titanium tungsten oxide TiWO5 (space group #31), under +6.75% shear between [010] and [001] by MACE-MPA-0 (machine-learned potential) -> strain energy per atom 10.72 meV/atom, τ 3.721 GPa
ferroelectric orthorhombic ZrO2, uniaxial strain ∥ [001]: -0.8% by r2SCAN0 -> computed minimum direct band gap 6.789 eV; vs expt.: unstrained ZrO2 (monoclinic, P21/c): smallest direct gap 5.3 eV (electron energy loss spectroscopy)
CsI (space group Fm-3m), -3% biaxial strain in the (001) plane by DFT-PBE -> average electron effective mass 0.33 m_e; vs expt.: unstrained CsI (CsCl type, Pm-3m): electron mass 0.96 m_e (polaron mass)
NbP (space group I41md) by DFT-PBE (remark: without LO-TO splitting) -> top zone-centre optical mode 381 cm^-1; vs expt.: highest zone-centre phonon 391 cm⁻¹ (single crystal, Raman at room temperature)
magnesium zinc oxide MgZnO2 (space group #156), under 3 GPa pressure by HSE06@PBE -> computed minimum direct band gap 3.665 eV; vs expt.: MgZnO2 (alloy, P63mc): band gap 4.5 eV (film)
SnC2O6 (space group C2) by SevenNet-l3i5 (machine-learned potential) -> atomic volume 10.4 Å3/atom
europium thallium arsenide Eu3TlAs3 (space group #62) by PBE+U -> atomic volume 29.7 Å3/atom
intermetallic RuAg2Co3 (space group #156) by DFT-PBE -> calculated density 9.948 g/cm3, mean nearest-neighbour distance 2.536 Å, a-axis lattice constant 2.691 Å, c 13.13 Å, Ag-site bond length averaged over the 12 nearest neighbours 2.812 Å
calcium iron iodide Ca2FeI6 (space group #225) by SevenNet-l3i5 (machine-learned potential) -> lowest zone-center optical phonon frequency (negative if imaginary) -123.0 cm^-1
CdZnSSe (space group #25), uniaxial strain ∥ [001]: -0.8% by r2SCANh -> computed minimum direct band gap 1.978 eV; vs expt.: Cd0.5Zn0.5S0.5Se0.5 (wurtzite, P63mc): band gap 2.43 eV (film, 300 K, optical transmission)
rhombohedral BaTiO3 (space group #160), under biaxial strain of +1% in the (0001) plane by DFT-PBE -> out-of-plane strain normal to (0001) -0.230 %
intermetallic CaIn2 (space group #194) by SevenNet-l3i5 (machine-learned potential) -> formation energy per atom -0.46 eV/atom
B2 MgAu by DFT-PBEsol -> D(E) averaged from about 0.2 eV below to about 0.2 eV above E_F 0.281 states/eV per atom, average electron speed at the Fermi level 13.44 10⁵ m/s, Voigt–Reuss–Hill shear modulus 32.50 GPa, isotropic Young's modulus in the Voigt–Reuss–Hill (VRH) scheme 87.38 GPa, C11 111.1 GPa, C12 84.79 GPa
strontium cadmium niobium oxide Sr3CdNb2O9 (space group #164) by MACE-MPA-0+D3(BJ) (machine-learned potential) -> formation energy per atom -2.79 eV/atom
yttrium scandium aluminum nitride YSc3AlN5 (space group #8) by PET-OMAD-S (machine-learned potential) (remark: without LO-TO splitting) -> top zone-centre optical mode 659 cm^-1
Pt2Ni5 (space group R-3m), spins alternating (11-20) planes by DFT-PBEsol -> atomic volume 12.0 Å3/atom
Ti4Cr2CN (space group #164) by TPSS (remark: doubtful: it includes the strain energy of another functional's geometry) -> formation energy per atom -0.52 eV/atom
indium gallium aluminum antimonide In2GaAl2Sb5 (space group #160) by HSEsol -> computed minimum direct band gap 0.596 eV
EuZnSi (space group Immm) by MACE-MPA-0 (machine-learned potential) (remark: without LO-TO splitting) -> top zone-centre optical mode 352 cm^-1
barium titanium oxide BaTi2O5 (space group #12), under biaxial strain of +1.5% in the (001) plane by DFT (r2SCAN) -> average electron effective mass 0.96 m_e
wurtzite MgTe, under biaxial strain of +3% in the (10-10) plane by DFT-PBE -> static relative permittivity 8.3; vs expt.: unstrained MgTe (β, wurtzite, P63mc): static permittivity 6.1
lithium ruthenium iridium oxide Li4RuIrO6 (space group #5), under biaxial strain of +0.8% in the (010) plane by DFT-PBE -> distance from O to its farthest first-shell neighbor 2.217 Å, out-of-plane strain normal to (010) -0.518 %
GeSi11 (space group #5) by Tersoff (force field) (remark: without LO-TO splitting) -> top zone-centre optical mode 533 cm^-1
intermetallic AuNi3Ag2Sn2 (space group #25) by SevenNet-l3i5 (machine-learned potential) (remark: without LO-TO splitting) -> top zone-centre optical mode 188 cm^-1
ruthenium nickel germanide RuNiGe (space group #194) by DFT-PBEsol -> formation energy per atom -0.12 eV/atom
magnesium copper oxide MgCuO2 (space group #187) by TPSS (remark: doubtful: it includes the strain energy of another functional's geometry) -> formation energy per atom -1.60 eV/atom
VMoO5 (space group I4mm) by DFT-PBEsol -> formation energy per atom -2.08 eV/atom
InAlN2 (space group Cm), +0.8% biaxial strain in the (001) plane by MACE-MPA-0 (machine-learned potential) -> strain energy per atom 1.214 meV/atom, mean in-plane normal stress in the tension-positive convention 1.840 GPa
TiMoCr2 (space group Fm-3m) by revPBE -> atomic volume 13.8 Å3/atom
intermetallic TiTa2W2Cr (space group #12), uniaxial strain ∥ [100]: +1.2% by DFT-PBEsol -> D(E) averaged from about 0.2 eV below to about 0.2 eV above E_F 0.440 states/eV per atom, strain energy per atom 1.915 meV/atom, uniaxial stress (+ tensile, − compressive) 3.183 GPa
hafnium titanium silicide HfTi3Si8 (space group #21) by WC (remark: doubtful: it includes the strain energy of another functional's geometry) -> formation energy per atom -0.63 eV/atom
niobium molybdenum oxide NbMoO5 (space group #38), under biaxial strain of -1.2% in the (001) plane by DFT-PBEsol -> a-axis lattice constant 3.749 Å, cell length b 3.785 Å, c 13.06 Å, calculated density 4.819 g/cm3, mean nearest-neighbour distance 1.879 Å, d_min(Nb–first shell) 1.800 Å